In the lab, Ag2Te (P21/c) shows a volume of 22.56 Å³/atom (297 K, diffraction). PET-MAD-S 1.6 (machine-learned potential) predicts that antifluorite disilver telluride has a mean atomic volume of 25.2 Å³ per atom.